According to DFT (PBEsol), Ce-doped polar orthorhombic Hf0.5Zr0.5O2 (Pca2₁) with Ce on 12.5% of cation sites ((111) film, biaxial strain ε = +2%, one quasi-random cation arrangement in a Hf14Zr14Ce4O64 cell) (remark: not checked against measurements) has an a of 5.319 angstrom, a cell length b of 5.132 angstrom and a lattice parameter c of 5.150 angstrom.
At the r2SCAN+rVV10 level, perovskite SrTiO3 with 1 Y_Ti and 1 Nb_Ti substitutions in 4 formula units (lowest-energy configuration found, zero stress, space group P1, pseudocubic axes with a ≤ b ≤ c) (remark: not checked against measurements) shows a lattice constant a of 4.008 angstrom, a unit-cell dimension b of 4.018 angstrom, a c of 4.038 angstrom, a cell volume per formula unit of 65.02 Å³, a mean angle subtended at a shared anion by adjacent octahedral cations of 160.8 degrees and a largest absolute difference between a cell angle and 90° of 0.2 degrees.
At the DFT-LDA level, Te-doped polar orthorhombic ZrO2 (Pca2₁) with Te on 6.25% of cation sites (fully relaxed, single Zr30Te2O64 SQS) (remark: not checked against measurements) shows an a of 5.235 angstrom, a cell length b of 5.032 angstrom and a lattice parameter c of 5.041 angstrom.
According to r2SCAN meta-GGA, SnCuLi2 [F-43m] has a lattice constant a of 6.258 angstrom. In the lab, it shows a = 6.279 Å (powder X-ray diffraction).